{"formula": "rock-salt cesium chloride", "sg": "Fm-3m", "case": "(110) surface, 4.9 Å slab", "xc": "DFT (PBEsol)", "ionization energy [eV]": 5.7, "measured": "CsCl (Pm-3m): ionisation energy 7.71 eV (photoelectric threshold)"}
{"formula": "BiSbTeSe2", "case": "two-dimensional structure", "xc": "r2SCAN meta-GGA", "remark": "doubtful", "ionization energy [eV]": 5.7}
{"formula": "LuNiBi", "sg": "I-4m2", "case": "Si substituting for Bi, under -1% of biaxial strain in the (001) plane, 1 in 8", "xc": "DFT (PBEsol)", "lattice parameter a [Å]": 4.413, "cell length c [Å]": 6.285, "average distance from the dopant site to its 4 nearest neighbors [Å]": 2.595, "relative change in mean atomic volume [%]": -0.971}
{"formula": "CrMnTe2", "sg": "P-3m1", "case": "(11-20) surface, 8.2 Å slab", "xc": "DFT-LDA", "average DOS within approximately ±0.2 eV of the Fermi level [states/eV per atom]": 0.551, "electron spin polarization in an energy window around E_F [%]": -0.53, "largest atomic spin magnetic moment [μB]": 4.220}
{"formula": "Y3Sc2InN6", "sg": "Pmm2", "case": "neutral N interstitial, 24-atom cell, from the pure elements", "xc": "PET-OMAD-S (machine-learned potential)", "ΔE_f [eV]": 1.7}
{"formula": "RbAsO3", "sg": "Pm-3m", "xc": "DFT (PBEsol)", "lattice parameter a [Å]": 3.878, "density [g/cm³]": 5.934, "⟨d_NN⟩ [Å]": 2.100, "average nearest-neighbor distance around As (CN = 6) [Å]": 1.939}
{"formula": "NbWSe2Te2", "sg": "P-6m2", "xc": "r2SCAN meta-GGA", "remark": "doubtful", "average DOS within approximately ±0.4 eV of the Fermi level [states/eV per atom]": 0.476}
{"formula": "Ti2Nb2CN3", "sg": "I4/mmm", "case": "O-on-N substitution (next to 2 Nb and 4 Ti), sublattice concentration 1/12", "xc": "DFT (PBE)", "average DOS within approximately ±0.4 eV of the Fermi level [states/eV per atom]": 0.423}
{"formula": "ZrTiN", "sg": "Cmmm", "case": "(010) surface, 11.5 Å film", "xc": "DFT (PBE)", "E_surf [J/m²]": 2.4}
{"formula": "MgZnGe2O6", "sg": "R3", "case": "B-on-Ge substitution (site 2 of 2), sublattice concentration 1/8", "xc": "DFT (PBE)", "M_tot per cell [μB]": 1, "largest atomic spin magnetic moment [μB]": 0.252}
{"formula": "α-SnSe", "sg": "Pnma", "case": "sheet, 4 layers", "xc": "DFT-LDA", "theoretical minimum direct band gap [eV]": 0.799, "measured": "bulk SnSe (orthorhombic (GeS-type, Pnma)): smallest direct gap 1.07 eV (single crystal, 20 K, photoreflectance)"}
{"formula": "Be2Zn3Se2Te3", "sg": "Cm", "case": "Bi-on-Te substitution (site 2 of 3), sublattice concentration 1/9", "xc": "r2SCAN meta-GGA", "remark": "doubtful: the moment doesn't fit the electron count, so bands are partly filled on this k-mesh", "M_tot per cell [μB]": 0.556, "largest atomic spin magnetic moment [μB]": 0.076}
{"formula": "nonacobalt octasulfide", "sg": "Fm-3m", "xc": "DFT-LDA", "average DOS within approximately ±0.4 eV of the Fermi level [states/eV per atom]": 0.413}
{"formula": "Al3InPAs2Sb", "sg": "Amm2", "xc": "DFT (PBEsol)", "average DOS within approximately ±0.4 eV of the Fermi level [states/eV per atom]": 0.371, "mixing energy relative to In4PAs2Sb and Al4PAs2Sb in the Cmmm structure [meV per atom]": 16.47}
{"formula": "InGaAlN3", "sg": "P3m1", "xc": "DFT (PBEsol)", "lattice parameter a [Å]": 3.264, "cell length c [Å]": 16.07}
{"formula": "wurtzite aluminum phosphide", "sg": "P6_3mc", "case": "(10-10) surface, 16.7 Å slab", "xc": "r2SCAN meta-GGA", "ionization energy [eV]": 5.9}
{"formula": "LuN", "sg": "Fm-3m", "case": "(001) surface, 4.7 Å film", "xc": "DFT (PBE)", "E_surf [J/m²]": 1.1}
{"formula": "CdZnSe2", "sg": "Cm", "case": "(010) surface, 10.3 Å film", "xc": "DFT-LDA", "ionization energy [eV]": 5.9}
{"formula": "HfZrS4", "sg": "C2/m", "case": "two-dimensional structure, 1L", "xc": "DFT (PBE)", "theoretical energy gap [eV]": 1.1}
{"formula": "ScTaO4", "sg": "I41md", "case": "W substituting for Ta, 1 in 6", "xc": "DFT (PBEsol)", "lattice parameter a [Å]": 6.722, "cell length c [Å]": 6.261, "average distance from the dopant site to its 6 nearest neighbors [Å]": 1.973, "relative change in mean atomic volume [%]": -0.295}
{"formula": "sodium bismuth titanate", "sg": "C2/m", "case": "N-on-O substitution (3-fold site), sublattice concentration 1/18", "xc": "PBE+U", "M_tot per cell [μB]": 0.998, "largest atomic spin magnetic moment [μB]": 0.312}
{"formula": "Sb4Se3Te2S", "sg": "Cm", "xc": "PBE+D3(BJ)", "formation energy from the elements [eV/atom]": -0.2}
{"formula": "Zn5S4Se", "sg": "R3m", "xc": "DFT (PBE)", "wavenumber of the lowest-lying optical phonon at the Brillouin zone centre (negative if imaginary) [cm^-1]": 49.05}
{"formula": "SnGeTi2O8", "sg": "Pmmm", "xc": "PW91", "remark": "doubtful: it includes the strain energy of another functional's geometry", "mixing energy relative to GeTiO4 and SnTiO4 in the Pmmm structure [meV per atom]": 13.46}
{"formula": "CeZrO2S2", "sg": "R3m", "xc": "DFT (PBE)", "remark": "doubtful", "orientationally averaged effective hole mass (harmonic average) [mₑ]": 1.343}
{"formula": "BaPbSn2O6", "sg": "Pmm2", "xc": "HSE06 hybrid DFT", "theoretical energy gap [eV]": 2.2}
{"formula": "ZrTiGe2Si2", "sg": "C2", "case": "(100) surface, 8.7 Å slab", "xc": "DFT-LDA", "remark": "doubtful: it includes the strain energy of another functional's geometry", "E_surf [J/m²]": 1.7}
{"formula": "CsO3Cl", "sg": "P2_1/m", "case": "Se-on-Cl substitution, 12.5% Se-doped", "xc": "r2SCAN meta-GGA", "lattice parameter a [Å]": 5.202, "b-axis lattice constant [Å]": 6.047, "cell length c [Å]": 7.312, "average distance from the dopant site to its 3 nearest neighbors [Å]": 1.666, "relative change in mean atomic volume [%]": 0.706}
{"formula": "hexagonal zinc telluride", "sg": "P6_3mc", "case": "neutral missing Zn atom, supercell of 36 atoms", "xc": "DFT (PBEsol)", "average outward displacement of the defect's nearest neighbors [Å]": -0.182, "largest atomic shift in the host crystal [Å]": 0.229}
{"formula": "beta-Si3N4", "sg": "P63/m", "xc": "DFT-LDA", "remark": "doubtful: it includes the strain energy of another functional's geometry", "formation energy from the elements [eV/atom]": -1.4, "measured": "formation enthalpy -828 kJ/mol (powder, 298.15 K, fluorine combustion calorimetry)"}
{"formula": "Zn2SeTe", "sg": "R3m", "case": "neutral Te vacancy, 28-atom cell", "xc": "DFT (PBEsol)", "average outward displacement of the defect's nearest neighbors [Å]": -0.391, "largest atomic shift in the host crystal [Å]": 0.759}
{"formula": "antifluorite potassium sulfide", "case": "(111) surface, 17.0 Å slab", "xc": "HSE06@PBE", "theoretical minimum direct band gap [eV]": 3.080}